Computed values

Formula & Symmetry & Case & Functional & Remark & Result & lab value \\
\hline
Al3B2As5 & No. 160 & - & HSE06 & - & lowest optical phonon at the zone centre (negative if imaginary) 55.65 cm⁻¹ & - \\
YGa4AlN6 & No. 156 & - & PBEsol & doubtful: the cell is unstable against strain in DFT & elastic constant C11 291.1 GPa; elastic constant C12 106.0 GPa; elastic constant C13 92.95 GPa; elastic constant C33 340.5 GPa; elastic constant C44 -69.30 GPa & - \\
Sr4Sb2O & I4mm & - & r2SCAN & - & volume 30.7 Å³/atom & - \\
Sn2Te5 & No. 12 & - & HSE06 & without LO-TO splitting & top optical phonon 177 cm-1 & - \\
KAuS2 & Pmmm & - & LDA & - & volume 24.1 Å³/atom & - \\
ScGeSbSe4 & No. 160 & - & LDA & - & lowest optical phonon at the zone centre (negative if imaginary) 44.21 cm⁻¹ & - \\
W5TaAl2 & No. 115 & - & PBEsol & - & density of states within about 0.2 eV of the Fermi level 0.302 states/eV per atom; shear modulus (Hill average) 143.5 GPa; Young's modulus (Hill average) 362.5 GPa; elastic constant C11 513.5 GPa; elastic constant C12 127.0 GPa; elastic constant C13 130.3 GPa & - \\
rhombohedral S & No. 148 & at a pressure of 1 GPa & HISS & - & theoretical smallest direct gap 3.757 eV & - \\
Fe4ZrSi3 & No. 123 & - & HISS & - & lowest optical phonon at the zone centre (negative if imaginary) 191.6 cm⁻¹ & - \\
Hg3Zn4Te7 & I-4m2 & - & HSE06 & - & theoretical smallest direct gap 1.061 eV & - \\
MgLaSn2 & No. 123 & - & HSE06 & without LO-TO splitting & top optical phonon 195 cm-1 & - \\
tetragonal zircon BiVO4 & - & biaxial ε∥ = +0.8%, (001) plane & PBEsol & - & lowest optical phonon at the zone centre (negative if imaginary) 70.14 cm⁻¹; mean electronic relative permittivity 5.724; long-wavelength refractive index (mean over directions) 2.393; birefringence (extraordinary less ordinary index) 0.368 & unstrained BiVO4 (phase not stated): refractive index 2.45 (at 670 nm, mean index) \\
Cd2Zn3S2Se3 & No. 44 & - & r2SCAN & - & lowest optical phonon at the zone centre (negative if imaginary) 34.52 cm⁻¹; mean electronic relative permittivity 6.130; long-wavelength refractive index (mean over directions) 2.476 & - \\
Cs4Au2PSb & No. 38 & - & PET-MAD-S 1.6 (machine-learned potential) & - & lowest optical phonon at the zone centre (negative if imaginary) 33.13 cm⁻¹ & - \\
Ga5AlAs4N2 & No. 156 & - & r2SCAN & - & density 5.198 g/cm³; mean distance to the nearest neighbour 2.191 Å; lattice constant a 3.749 Å; lattice constant c 18.45 Å; mean distance from the N site to its 4 nearest neighbours 2.145 Å & - \\
EuMnSbF & No. 59 & at a pressure of 4.5 GPa & PET-OMat-S (machine-learned potential) & - & volume 18.5 Å³/atom & EuMnSbF (P4/nmm) at ambient pressure: volume 21.93 Å³/atom (293 K, diffraction) \\
MnP-type WP & - & - & r2SCAN & - & volume 14.5 Å³/atom & volume 14.39 Å³/atom (diffraction) \\
MgZn5S3Se3 & P3m1 & +1.2% biaxial strain in the (0001) plane & r2SCAN & - & strain normal to the (0001) plane -0.742 % & - \\
MgHg2ZnTe4 & No. 25 & in the CdHg2ZnTe4 lattice & r2SCAN & - & theoretical smallest direct gap 0.705 eV & - \\
CoNiGa2 & No. 123 & - & LDA & - & density of states within about 0.2 eV of the Fermi level 0.703 states/eV per atom; mean Fermi velocity 3.598 10⁵ m/s; spin polarisation near the Fermi level -13.65 %; largest spin moment on one atom 0.448 μB & - \\
La3SeS2 & No. 164 & - & PET-OMAD-S (machine-learned potential) & - & lowest optical phonon at the zone centre (negative if imaginary) 78.19 cm⁻¹ & - \\
TaRuAs & No. 216 & - & HSE12s & - & theoretical band gap 1.34 eV & - \\
Sb2O2Se & No. 139 & - & r2SCAN & - & energy of formation -0.87 eV/atom & - \\
gamma-InSe & R3m & +1.2% biaxial strain in the (0001) plane & rev-vdW-DF2 & - & lowest optical phonon at the zone centre (negative if imaginary) 37.99 cm⁻¹ & - \\